With r2SCAN, we obtain for a (110) slab of CoNiGeSi (Pmm2) (thickness t = 4.4 Å) a density of states within about 0.2 eV of the Fermi level of 0.860 states/eV per atom.

With AM05, we obtain for FePd (R-3m) a density of states within about 0.2 eV of the Fermi level of 0.953 states/eV per atom, a mean Fermi velocity of 3.613 10⁵ m/s, a spin polarisation near the Fermi level of -69.59 % and a largest spin moment on one atom of 2.975 μB. In experiments on FePd (P4/mmm), the ordered moment is 3.01 μB (powder, for Fe, neutron diffraction at room temperature).

With PBE, we obtain for a slab model of the (110) surface of SrCaPBr (slab thickness of about 9 Å, indexed in the ordered cell, Ca atoms nearest the surface replaced with Cd) a density of states within about 0.2 eV of the Fermi level of 0.332 states/eV per atom.

Calculations on the (11-20) surface of δ-WN (P-6m2) (4.3 Å film) with PBEsol yield a density of states within about 0.2 eV of the Fermi level of 0.659 states/eV per atom.

Calculations on a (001) slab of Ti2Ag (I4/mmm) (thickness t = 12.1 Å) with PBEsol yield a density of states within about 0.2 eV of the Fermi level of 1.709 states/eV per atom.

Calculations on Cu (Fm-3m) with PBEsol yield a density of states within about 0.2 eV of the Fermi level of 0.311 states/eV per atom and a mean Fermi velocity of 10.68 10⁵ m/s.

Calculations on a (101) slab of Th2Al (I4/mcm) (thickness t = 6.7 Å) with PBEsol yield a density of states within about 0.2 eV of the Fermi level of 1.420 states/eV per atom.

With PBEsol, we obtain for a (010) slab of TiAl (C2/m) (thickness t = 13.2 Å) a density of states within about 0.2 eV of the Fermi level of 0.742 states/eV per atom.

With PBE+D3(BJ), we obtain for VPBr (P3m1) a density of states within about 0.2 eV of the Fermi level of 0.709 states/eV per atom, a mean Fermi velocity of 1.593 10⁵ m/s, a spin polarisation near the Fermi level of 95.85 % and a largest spin moment on one atom of 0.909 μB.

With PBEsol, we obtain for a (001) slab of CrB-type NiB (thickness t = 10.4 Å) a density of states within about 0.2 eV of the Fermi level of 0.285 states/eV per atom.

Calculations on a (010) slab of Mo2GeSi3 (Amm2) (thickness t = 4.6 Å) with PBEsol yield a density of states within about 0.2 eV of the Fermi level of 0.684 states/eV per atom.

Calculations on the (10-10) surface of SrIn2 (P63/mmc) (8.7 Å film) with PBEsol yield a density of states within about 0.2 eV of the Fermi level of 0.851 states/eV per atom.

With PBE, we obtain for Hg2AsI (R3m) a density of states within about 0.2 eV of the Fermi level of 0.053 states/eV per atom.

Calculations on PtNiSi2 (Pmc2_1) with PBE yield a density of states within about 0.2 eV of the Fermi level of 0.231 states/eV per atom.

Calculations on a (010) slab of NiCu4Al5 (Cm) (thickness t = 4.1 Å) with PBEsol (remark: doubtful) yield a density of states within about 0.2 eV of the Fermi level of 0.439 states/eV per atom.

Calculations on NbW (Cmmm) with r2SCAN yield a density of states within about 0.2 eV of the Fermi level of 0.571 states/eV per atom and a mean Fermi velocity of 8.076 10⁵ m/s.

With AM05, we obtain for the (100) surface of PtPdGe2 (Pmn21) (5.5 Å film) a density of states within about 0.2 eV of the Fermi level of 0.509 states/eV per atom.

Calculations on a (110) slab of Hf3TiCN3 (P4mm) (thickness t = 9.0 Å) with r²SCAN+rVV10 (remark: doubtful) yield a density of states within about 0.2 eV of the Fermi level of 0.338 states/eV per atom.

Calculations on a (100) slab of CoNiCu (Imm2) (thickness t = 3.7 Å) with PBEsol yield a density of states within about 0.2 eV of the Fermi level of 1.325 states/eV per atom, a spin polarisation near the Fermi level of -74.96 % and a largest spin moment on one atom of 1.902 μB.

With r2SCAN, we obtain for a (111) film of PtFe3 (about 8 Å thick, with Au for the outermost Pt) a density of states within about 0.2 eV of the Fermi level of 1.048 states/eV per atom, a spin polarisation near the Fermi level of -64.85 % and a largest spin moment on one atom of 3.096 μB.

With PBEsol, we obtain for a (001) slab of NaNiSe2 (C2/c) (thickness t = 7.3 Å) a density of states within about 0.2 eV of the Fermi level of 0.704 states/eV per atom.

Calculations on a (110) slab of rock salt InSe (Fm-3m) (thickness t = 10.5 Å) with LDA yield a density of states within about 0.2 eV of the Fermi level of 0.411 states/eV per atom.

Calculations on W3Mo2 (Fmmm) with PW91 yield a density of states within about 0.2 eV of the Fermi level of 0.524 states/eV per atom.

Calculations on a (010) film of TaWSi4 (about 8 Å thick ({001} on the underlying tetragonal axes), with As for the outermost Si) with LDA (VWN) (remark: doubtful) yield a density of states within about 0.2 eV of the Fermi level of 0.450 states/eV per atom.

With PBEsol, we obtain for rock salt ZrN (Fm-3m) a density of states within about 0.2 eV of the Fermi level of 0.320 states/eV per atom and a mean Fermi velocity of 10.51 10⁵ m/s.

With PBE, we obtain for a (11-20) slab of TlBi2 (P6/mmm) (thickness t = 8.6 Å) (remark: doubtful) a density of states within about 0.2 eV of the Fermi level of 0.493 states/eV per atom.

Calculations on a (110) slab of CsCl-type AgY (thickness t = 15.2 Å) with r2SCAN yield a density of states within about 0.2 eV of the Fermi level of 0.782 states/eV per atom.

Calculations on a (110) slab of V5S4 (I4/m) (thickness t = 18.8 Å) with PBEsol yield a density of states within about 0.2 eV of the Fermi level of 0.788 states/eV per atom.

With r2SCAN, we obtain for a slab model of the (10-10) surface of Ti2Ga (approximately 8 Å thick) a density of states within about 0.2 eV of the Fermi level of 1.484 states/eV per atom.

With PBE+D3(BJ), we obtain for a two-dimensional (2D) nanosheet of HfZrSe2Te2 (P2/m) (2 monolayers) a density of states within about 0.2 eV of the Fermi level of 0.185 states/eV per atom.

Calculations on a (100) slab of B19 WIr (Pmma) (thickness t = 13.3 Å) with PBEsol yield a density of states within about 0.2 eV of the Fermi level of 0.696 states/eV per atom.

With r²SCAN+rVV10, we obtain for a (001) slab of eta-AuSn4 (Ccce) (thickness t = 13.1 Å) (remark: doubtful) a density of states within about 0.2 eV of the Fermi level of 0.477 states/eV per atom.